LuO4Ta in I41/amd by r2SCAN → D_calc 8.26 g/cm³, energy relative to competing phases 156 meV per atom, energy of cohesion 7.31 eV per atom [measured: LuO4Ta (phase not stated): density = 9.75 g/cm³]
Rb2K7Cl9 in Amm2 by r²SCAN+rVV10 → formation energy -2.22 eV per atom
Ba3BiBr3O3 in Pnma by HSE06 → calculated smallest direct gap 4.98 eV
Al5SiTi2 in I-4m2 by r2SCAN → formation energy -0.40 eV per atom
CsFeF3 in Imm2 by PBE → volume 19.1 A^3/atom [measured: CsFeF3 (P63/mmc): volume = 16.31 Å³/atom (diffraction)]
Ni2P2TaZr in Pmn21 by r2SCAN → D_calc 9.35 g/cm³, energy relative to competing phases 64 meV per atom, energy of cohesion 5.93 eV per atom, density of states at the Fermi energy 0.55 per eV per atom
ordered PtSe0.5S0.5 in P-4m2 by r²SCAN+rVV10 → K_0 135 GPa
CoNa2O3 in Fddd by r2SCAN → net magnetic moment μ 0.00 μB/atom
NiO3Y in R-3 by r²SCAN+U+rVV10 → D_calc 6.24 g/cm³, energy relative to competing phases 42 meV per atom
C2N2NiS2 in C2/m by r²SCAN+rVV10 → largest atomic magnetic moment 1.46 μ_B, magnetization 0.00 T, magnetic energy difference ΔE = E_other − E_FM (lowest-energy other order) -4 meV per magnetic atom [measured: ordered moment = 1.75 μB (for Ni, 1.5 K, neutron powder diffraction)]
Ge3ScY in C2221 by the RPA on formation and cohesion (on PBEsol's orbitals) → RPA formation energy -0.71 eV per atom, E_coh (RPA) 4.43 eV per atom
Al2RaTe4 in Fddd by r²SCAN+rVV10 → net magnetic moment μ 0.00 μB/atom
Ir2S3Sn3 in R-3 by r²SCAN+rVV10 → volume 21.0 A^3/atom
Ta6GeTe2 in I4/mmm by PBE → formation energy -0.20 eV per atom
YbOCl in P213 by r²SCAN+rVV10 → calculated E_gap 0.81 eV
Ba2O2Pd in I4/mmm by HSE06 → calculated E_gap 1.32 eV
U2N3 in P-3m1 by r2SCAN → volume 13.7 A^3/atom [measured: volume = 13.82 Å³/atom (diffraction)]
Ra2PI in R-3m by r²SCAN+rVV10 → volume 43.5 A^3/atom
Mn2S3 in R-3c by r2SCAN → volume 18.0 A^3/atom
CoIrTa4(101) surface in I422, treated as non-magnetic by r2SCAN → surface energy 2.87 J m⁻²
BaI5SbSr3 in Cm by r²SCAN+D3 → formation energy -1.84 eV per atom
Au3LaO6 in P-3m1 by r2SCAN → D_calc 8.98 g/cm³, energy relative to competing phases -11 meV per atom, energy of cohesion 4.25 eV per atom
CLi4N4 in P4/mmm by r2SCAN → largest atomic magnetic moment 0.40 μ_B, magnetization 0.00 T, magnetic energy difference ΔE = E_other − E_FM (lowest-energy other order) -4 meV per magnetic atom
CuRh2Si in P4/mmm by r2SCAN → volume 12.6 A^3/atom
CuHg2InTe4 in I-42m by r2SCAN → formation energy -0.28 eV per atom
KLaS4Si in P21/m by PBE → volume 26.8 A^3/atom
BrCl7S in Cm by r²SCAN+D4 → calculated smallest direct gap 2.06 eV
InIr2La2 in P4/mbm by r2SCAN → net magnetic moment μ 0.00 μB/atom
CrF6NaPd in P42nm by r²SCAN+U → largest atomic magnetic moment 2.39 μ_B, magnetization 0.10 T, magnetic energy difference ΔE = E_other − E_FM (lowest-energy other order) -13 meV per magnetic atom
Ba2Be4Al2O9 in P3 by r2SCAN → volume 11.0 A^3/atom
FeTe2 in Pa-3 by r2SCAN → K_0 36 GPa
rhombohedral CaO4U by r2SCAN → D_calc 7.44 g/cm³, energy relative to competing phases -127 meV per atom, energy of cohesion 6.63 eV per atom [measured: density = 7.45 g/cm³]